DFT results

Within HSE06 hybrid DFT, Tl$_{2}$CdZnF$_{6}$ (No. 123) (6 GPa) is found to have a calculated min. direct gap of 5.169 eV. GaAl$_{6}$As$_{7}$ (No. 160) was studied in M06-2X, where its calculated min. direct gap equals 4.745 eV. Within GW (G₀W₀@r²SCAN), GaAl$_{2}$P$_{2}$Sb (No. 44) (at the lattice parameters of GaAl$_{2}$P$_{2}$As) is found to have a calculated min. direct gap of 1.651 eV. Within HSE06 hybrid DFT, CdGaAsSe (No. 160) is found to have a calculated min. direct gap of 1.030 eV. As measured, unstrained YNbO4 (monoclinic fergusonite, C2/c) has a band gap of 4.55 eV (powder, UV-vis diffuse reflectance). Within HSE06 hybrid DFT, tetragonal YNbO$_{4}$ (-1.5% [001] uniaxial strain) is found to have a calculated min. direct gap of 5.604 eV. Within GLLB-SC, BeZn$_{2}$SeTe$_{2}$ (No. 156) is found to have a calculated min. direct gap of 1.510 eV. Within HSE06 hybrid DFT, Sr2SH2 (P-3m1) (on the lattice of Ba2SH2) is found to have a calculated min. direct gap of 4.197 eV. Experiment gives CdTe (F-43m) a band gap of 1.45 eV (298 K). Within mBEEF, CdTe (No. 156) is found to have a calculated min. direct gap of 1.233 eV. Within HSE06 hybrid DFT, BAl2N3 (Cc) (-2% biaxial strain in the (100) plane) is found to have a calculated min. direct gap of 4.616 eV. Within HSE06 hybrid DFT, Mg2AgGaTe4 (I-42m) (+4.5% uniaxial strain along [001], other dimensions held) is found to have a calculated min. direct gap of 1.977 eV, a total energy per atom referenced to zero strain of 10.35 meV atom⁻¹ and a uniaxial stress (+ tensile, − compressive) of 2.244 GPa. Within GW (G₀W₀@r²SCAN), MgZn$_{2}$Se$_{3}$ (No. 157) is found to have a calculated min. direct gap of 3.052 eV. SrBi$_{2}$O$_{4}$ (No. 12) was studied in HSE06+D3(BJ), where its calculated min. direct gap equals 3.820 eV. Measurements on unstrained YN (Fm-3m) find a smallest direct gap of 1.45 eV (powder, optical absorption edge). Within DFT (PBEsol), rock-salt YN (No. 225) (+2.4% shear deformation between [001] and [110]) (remark: doubtful: the gap is so narrow that the bands may be crossed or inverted) is found to have a calculated min. direct gap of 0.400 eV. KTe (Pbam) (-2.4% biaxial strain in the (001) plane, other dimensions held) was studied in HSE06 hybrid DFT, where its calculated min. direct gap equals 1.692 eV. Pt2Ge2TeS (P21) was studied in r2SCAN meta-GGA, where its calculated min. direct gap equals 0.851 eV. ZnAlSbTe (R3m) (+1% uniaxial strain along [1-100]) was studied in LC-ωPBE, where its calculated min. direct gap equals 6.309 eV. In the lab, CaIn2O4 (orthorhombic, Pnma) shows a band gap of 3.88 eV (powder, diffuse reflectance). CaIn$_{2}$O$_{4}$ (No. 11) was studied in HSE06 hybrid DFT, where its calculated min. direct gap equals 3.717 eV. Within r²SCAN0, orthorhombic LaInO$_{3}$ (No. 62) (-2.25% [100] uniaxial strain) is found to have a calculated min. direct gap of 5.661 eV, a total energy per atom referenced to zero strain of 3.774 meV atom⁻¹ and a uniaxial stress (+ tensile, − compressive) of -3.853 GPa. Sn$_{4}$TiS$_{4}$Se$_{6}$ (No. 156) (ε$_{biax}$ = +2.25% in the (0001) plane) was studied in HSE06+D3(BJ), where its calculated min. direct gap equals 0.930 eV, its total energy per atom referenced to zero strain equals 10.61 meV atom⁻¹ and its average in-plane stress (σ$_{xx}$ + σ$_{yy}$)/2 (tensile > 0) equals 3.195 GPa. Within HISS, MgPb$_{3}$Sn$_{2}$Te$_{6}$ (No. 12) (2 GPa) is found to have a calculated min. direct gap of 0.921 eV. Within rev-vdW-DF2, SnZnS$_{2}$ (No. 160) (ε$_{biax}$ = +0.75% in the (0001) plane) is found to have a calculated min. direct gap of 0.998 eV. Within HSE12s, InVO$_{4}$-V is found to have a calculated min. direct gap of 3.388 eV. SrCu$_{2}$SiS$_{3}$Se (No. 1) (+1.6% (001) biaxial strain, out-of-plane dimension fixed) was studied in rev-vdW-DF2, where its calculated min. direct gap equals 1.518 eV. GeHfO4 (C2221) was studied in HSE03, where its calculated min. direct gap equals 5.926 eV. Within HSE06+D3(BJ), CaI2 (R-3m) is found to have a calculated min. direct gap of 5.211 eV. Within HSE06 hybrid DFT, Ca2Cd2AsS2Cl (Imm2) (on the lattice of Ca2Mg2AsS2Cl) is found to have a calculated min. direct gap of 1.687 eV. Within DFT (PBEsol), In2C3N6 (C2/m) (-1.5% uniaxial strain along [100]) is found to have a calculated min. direct gap of 1.640 eV. AgAlSiSe$_{4}$ (No. 82) was studied in vdW-DF3-opt1, where its calculated min. direct gap equals 2.005 eV. YTl$_{2}$BiSeS$_{3}$ (No. 6) was studied in r²SCAN+rVV10, where its calculated min. direct gap equals 1.501 eV. Within r²SCANh+SOC, Ra$_{2}$LuBiO$_{6}$ (No. 225) is found to have a calculated min. direct gap of 3.012 eV. YAgSe$_{2}$ (No. 25) was studied in PBE0 (remark: doubtful: the step to a band edge, which was taken from another method's bands, may not hold here), where its calculated min. direct gap equals 2.415 eV. GaAl$_{2}$As$_{3}$ (No. 119) was studied in DFT (PBEsol), where its calculated min. direct gap equals 1.218 eV.